First-principles data

Within r2SCAN+U, CuHfO₃ (space group P6₃mc) is found to have a compression modulus of 184 GPa.
Within r2SCAN+U, Ba3VO4(PO4) (space group R3m) is found to have a compression modulus of 80 GPa.
Within r2SCAN+rVV10, LuY₅Cu₆Ge₆ (space group P31m) is found to have a compression modulus of 92 GPa.
Fe₃O₅ (space group P2₁/c) was studied in r2SCAN+U, where its compression modulus equals 99 GPa.
FeInO₂F₂ (space group I4₁md) was studied in r²SCAN, where its compression modulus equals 141 GPa.
L21 Co₂FeAl was studied in r²SCAN, where its compression modulus equals 205 GPa.
copper(I) ferrite (space group I2₁3) was studied in r2SCAN+U, where its compression modulus equals 70 GPa. Experimentally, CuFeO2 (R-3m) has a bulk modulus of 148 GPa (powder, high-pressure X-ray diffraction).
Within r²SCAN, magnesium carbodiimide (space group I4̄2d) is found to have a compression modulus of 251 GPa.